{"formula": "Bi1 Se1 Te1 Tl1", "sg": "R3m", "case": "(11-20) surface, 8.7 Å thick film", "xc": "HSE06@PBE", "CBM depth below vacuum [eV]": 3.53}
{"formula": "Au2 O3", "sg": "Fdd2", "xc": "PBEsol", "calculated bandgap [eV]": 0.91}
{"formula": "Rb2LiFeF6", "sg": "P-3m1", "case": "(11-20) surface, 6.1 Å film", "xc": "PBEsol", "ionisation energy [eV]": 5.75}
{"formula": "Ni3 Pt2", "sg": "C2/m", "case": "(001) surface, 8.4 Å thick film", "xc": "vdW-DF-cx", "remark": "doubtful: it includes the strain energy of another functional's geometry", "surface energy [J/m2]": 2.95}
{"formula": "As2 P2 Zn4 Zr1", "sg": "P4/mmm", "case": "neutral Zn antisite on the Zr site, 36-atom cell, chemical potentials of the pure elements", "xc": "PBE", "E_form [eV]": 3.32}
{"formula": "Hf2 Ti1 Y2 Zr3", "sg": "Fmm2", "xc": "AM05", "enthalpy of formation [eV/atom]": 0.12}
{"formula": "As1 B6 Ga1", "sg": "C2", "case": "neutral missing B atom (site 11 of 12), 32-atom cell, chemical potentials of the pure elements", "xc": "PET-OMat-S (machine-learned potential)", "E_form [eV]": 1.68}
{"formula": "Ge1 N1 Na1", "sg": "P63mc", "xc": "PBE+D3", "remark": "doubtful: it includes the strain energy of another functional's geometry", "enthalpy of formation [eV/atom]": -0.28}
{"formula": "Ga4 S1 Se1 Te2", "case": "freestanding sheet", "xc": "PBEsol", "remark": "doubtful", "CBM depth below vacuum [eV]": 3.92}
{"formula": "C15 NaAu2", "xc": "rSCAN", "remark": "doubtful: the k-mesh, or the interpolation on it, may be too coarse", "electronic DOS in a window of about ±0.4 eV centered on the Fermi energy [states/eV per atom]": 0.253}
{"formula": "Al8 As1 P6 Sb1", "sg": "R3m", "xc": "r²SCANh", "calculated bandgap [eV]": 0.50}
{"formula": "B1 YN", "xc": "PBEsol", "highest zone-center phonon frequency of the computed cell [cm^-1]": 442.7}
{"formula": "Al1 Ga1 In1 O6 Sc1", "sg": "R3", "xc": "MACE-MPA-0 (machine-learned potential)", "θ_D^el [K]": 590.1}
{"formula": "Ge1 Se2 Sn1", "sg": "Pmc21", "case": "freestanding sheet, 2L", "xc": "r²SCAN+rVV10", "remark": "doubtful", "ionisation energy [eV]": 4.94}
{"formula": "Cd12 S9 Se2 Te1", "sg": "P31m", "xc": "r2SCAN", "effective mass of electrons [m₀]": 0.13}
{"formula": "NaNO2", "sg": "Imm2", "case": "(010) surface, 13.6 Å film", "xc": "PBEsol", "ionisation energy [eV]": 6.19}
{"formula": "WGeSi", "sg": "I4mm", "xc": "PET-MAD-S 1.6 (machine-learned potential)", "elastic stiffness coefficient c44 [GPa]": 153.8}
{"formula": "TiMo3Ge8", "sg": "Pm", "xc": "PBE+rVV10L", "remark": "doubtful: it includes the strain energy of another functional's geometry", "enthalpy of formation [eV/atom]": -0.23}
{"formula": "Cs1 O3 Sb1", "sg": "Pm-3m", "xc": "SevenNet-0 (machine-learned potential)", "average volume per atom [Å3/atom]": 14.7}
{"formula": "Se7 Te5", "sg": "P1", "case": "neutral missing Se atom (site 5 of 7), 36-atom simulation cell, Se-rich chemical potentials", "xc": "r2SCAN", "remark": "doubtful: it includes the strain energy of another functional's geometry", "E_form [eV]": 0.73}
{"formula": "C2 Pa1", "case": "thin film exposing the (001) face, thickness ≈ 9 Å, Ge substituted for the outermost C", "xc": "PBEsol", "remark": "doubtful", "electronic DOS in a window of about ±0.2 eV centered on the Fermi energy [states/eV per atom]": 0.552}
{"formula": "Sr2PbO4-type Cd2SnO4", "case": "(010) surface, 14.9 Å thick film", "xc": "MACE-MPA-0 (machine-learned potential)", "surface energy [J/m2]": 0.83}
{"formula": "beta-GaAlO3", "sg": "C2/m", "xc": "HSE06@PBE", "calculated E_g^dir [eV]": 5.059, "experiment": "GaAlO3 (alloy, R-3c): band gap 6.45 eV (film, XPS energy-loss onset)"}
{"formula": "Mo1 P1", "sg": "P-6m2", "case": "(11-20) surface, 8.1 Å thick film", "xc": "PBE", "electron work function [eV]": 4.54}
{"formula": "Au1 Ce1 Sb2", "sg": "P4/nmm", "case": "(100) surface, 6.6 Å thick film", "xc": "PBEsol", "remark": "doubtful", "electronic DOS in a window of about ±0.2 eV centered on the Fermi energy [states/eV per atom]": 1.685, "DOS spin polarization near E_F [%]": 58.96}
{"formula": "O3 Sb2", "sg": "Pccn", "case": "(001) surface, 8.1 Å thick film", "xc": "PBEsol", "surface energy [J/m2]": 0.76}
{"formula": "Eu1 Mg4 Sb4 Sr1", "sg": "P2/m", "xc": "PBEsol", "unit-cell parameter a [Å]": 7.630, "lattice parameter b [Å]": 4.694, "unit cell dimension c [Å]": 8.099, "β (conventional cell) [degrees]": 90.07}
{"formula": "Al1 As3 Ga1 In3 P2", "sg": "Cm", "xc": "PBEsol", "direction-averaged hole mass m_h (harmonic mean) [m₀]": 0.347, "E_mix (ref. In4AlP2As3 and Ga4AlP2As3, both Cm) [meV per atom]": 6.829}
{"formula": "Zn2HfSnO6", "sg": "R3", "xc": "PW91", "calculated largest eigenvalue gap in the neighborhood of the Fermi level [eV]": 2.553, "calculated E_LUMO − E_HOMO [eV]": 2.553}
{"formula": "Co1 Ni3 Si8", "sg": "Pm-3m", "case": "Sb at the Si position, 1 out of 16", "xc": "PBE", "electronic DOS in a window of about ±0.4 eV centered on the Fermi energy [states/eV per atom]": 0.267}
{"formula": "Bi1 S1 Sc1 Se1 Te1", "case": "freestanding sheet", "xc": "r2SCAN", "remark": "doubtful", "direction-averaged hole mass m_h (harmonic mean) [m₀]": 0.324}
{"formula": "BiSbSeTe2", "case": "sheet", "xc": "r2SCAN", "CBM depth below vacuum [eV]": 4.30}